Computed values

We ran MACE-MPA-0 (machine-learned potential) on SrSc2O4 in Ama2 and found that its atomic volume is 18 Å^3/atom. When NiSi2 in Fm-3m is calculated with rVV10, the atomic volume is 14 Å^3/atom. As measured, it has a volume of 13.17 Å³/atom (diffraction).